{"formula": "NaIrS2", "sg": "R-3m", "case": "on the lattice of AgIrS2", "xc": "HSE06", "theoretical smallest direct gap [eV]": 1.718}
{"formula": "calcio-olivine (dicalcium silicate)", "xc": "r2SCAN", "volume [Å³/atom]": 13.7, "experiment": "volume 13.72 Å³/atom (diffraction)"}